Calculated properties

## Pb2Sn4S3Se3 (space group P2/m), biaxially strained by -1.6% in the (001) plane
DFT-PBEsol results
average volume per atom: 25 Å3/atom

## Hf3ZrO8 (space group P4/mmm)
DFT-PBE results
remark: doubtful
harmonic average of the effective mass of holes over crystal directions: 0.725 m₀

## Nb (space group Im-3m)
DFT-PBEsol results
calculated density: 8.850 g cm⁻³
nearest-neighbor distance averaged over all atoms: 2.829 Å
cell parameter a: 3.267 Å
average distance from the Nb site to its 8 nearest neighbors: 2.829 Å
measured: density = 8.58 g/cm³ (298 K, from structural data), a = 3.301 Å (cubic)

## Mg3ZnSe4 (space group Pm-3m)
DFT (LDA) results
average volume per atom: 19 Å3/atom

## CdZn3O4 (space group P3m1), biaxially strained by +1.5% in the (0001) plane
MACE-MPA-0 (machine-learned potential) results
average volume per atom: 14 Å3/atom

## A15 niobium-three-tin (space group Pm-3n)
DFT-PBE results
DOS within ~0.2 eV of EF: 1.482 states/eV per atom

## TiPtSiP (space group P4/nmm)
optB88-vdW results
computed band-gap energy: 0.0 eV

## HfTa4C5 (space group Immm), +0.5% uniaxial strain along [001]
MACE-MPA-0 (machine-learned potential) results
average volume per atom: 11 Å3/atom

## BaHfInGe2 (space group Cmmm)
PET-OMAD-S (machine-learned potential) results
formation energy: -0.4 eV atom⁻¹

## Zn4GeSi3N8 (space group P-4), +0.8% biaxial strain in the (110) plane
DFT (r2SCAN) results
computed minimum vertical band gap: 3.380 eV

## GaBNSb (space group R3m)
rev-vdW-DF2 results
calculated density: 5.835 g cm⁻³
nearest-neighbor distance averaged over all atoms: 1.859 Å
cell parameter a: 3.495 Å
lattice parameter c: 17.46 Å
B-site bond distance averaged over the first neighbor shell: 1.540 Å

## chalcopyrite zinc germanium diarsenide (space group I-42d), biaxially strained by +4.5% in the (001) plane
SevenNet-l3i5 (machine-learned potential) results
average volume per atom: 24 Å3/atom
measured: unstrained ZnGeAs2 (I-42d): volume = 22.40 Å³/atom (diffraction)

## CuScGaC2 (space group P-4m2)
DFT-PBEsol results
minimum optical phonon frequency ω_min at the Γ point (imaginary modes negative): -32.85 cm^-1

## Co5Cu (space group P-3m1), biaxially strained by -0.8% in the (0001) plane
DFT-PBE results
average volume per atom: 11 Å3/atom

## famatinite (Cu3SbS4), biaxially strained by +1% in the (001) plane
DFT (LDA) results
DOS within ~0.2 eV of EF: 0.217 states/eV per atom

## TaGeSi (space group P4mm)
DFT-PBEsol results
average volume per atom: 15 Å3/atom

## LaSbN2I2 (space group Pmm2)
vdW-DF results
remark: doubtful
DOS within ~0.2 eV of EF: 0.567 states/eV per atom

## GaInNSb (space group R3m)
rVV10 results
calculated density: 6.260 g cm⁻³
nearest-neighbor distance averaged over all atoms: 2.263 Å
cell parameter a: 3.254 Å
lattice parameter c: 27.80 Å
In-site bond distance averaged over the first neighbor shell: 2.310 Å

## In2GeSiO7 (space group Cm), biaxially strained by -2.4% in the (010) plane
SevenNet-l3i5 (machine-learned potential) results
ΔE vs. the undeformed cell: 8.002 meV/atom
avg. in-plane stress (+ = tension): -3.991 GPa

## K4CuCrS4 (space group I222), ε_biax = +2% in the (001) plane, all other strains zero
PW91 results
DOS within ~0.2 eV of EF: 0.508 states/eV per atom
DOS spin polarization near EF: 100 %
largest atomic spin magnetic moment: 2.753 μB

## YSc2Al2N5 (space group R-3m)
DFT-PBEsol results
bulk modulus K: 214 GPa

## rock-salt germanium(II) selenide (space group Fm-3m)
GW (G0W0@PBE) results
remark: doubtful: the gap is so narrow that the bands may be crossed or inverted
computed band-gap energy: 0.1 eV
measured: GeSe (orthorhombic): band gap = 1.2 eV (approximate value)

## BaMnSb2 (space group I4/mmm), P = 1 GPa
WC results
magnetic moment per atom: 0.0 μ_B/atom

## NdIrAuSi3 (space group P-6m2)
DFT-PBE results
DOS within ~0.2 eV of EF: 1.068 states/eV per atom
DOS spin polarization near EF: 61.13 %
largest atomic spin magnetic moment: 3.099 μB

## SiSe2 (silicon(IV) selenide) (space group Pa-3)
DFT-PBEsol results
average volume per atom: 19 Å3/atom
measured: SiSe2 (Ibam): volume = 28.28 Å³/atom (diffraction)

## Mo3WS5Se3 (space group P3m1)
PBE+D3(BJ) results
average volume per atom: 18 Å3/atom

## Sr2GaNbO6 (space group P4/mmm), +2.4% shear deformation between [100] and [001]
HSE06@PBE results
computed band-gap energy: 2.8 eV
measured: unstrained Sr2GaNbO6 (I4/m): band gap = 3.8 eV (powder, diffuse reflectance)

## AuCdSi (space group Fmmm)
DFT-PBEsol results
average volume per atom: 18 Å3/atom

## HgSiBi2 (space group P3m1), P = 3 GPa
DFT-PBEsol results
average volume per atom: 32 Å3/atom

## cubic nickelous oxide, biaxially strained by -2.4% in the (001) plane
PBE+U results
remark: doubtful
DOS within ~0.2 eV of EF: 0.339 states/eV per atom
average Fermi velocity: 3.853 10⁵ m/s

## L12 Pt3Zn (space group Pm-3m)
DFT-PBEsol results
average volume per atom: 15 Å3/atom
measured: volume = 14.75 Å³/atom (diffraction)

## La2Sc2PbSi (space group I4mm)
DFT (r2SCAN) results
remark: doubtful: it includes the strain energy of another functional's geometry
formation energy: -0.6 eV atom⁻¹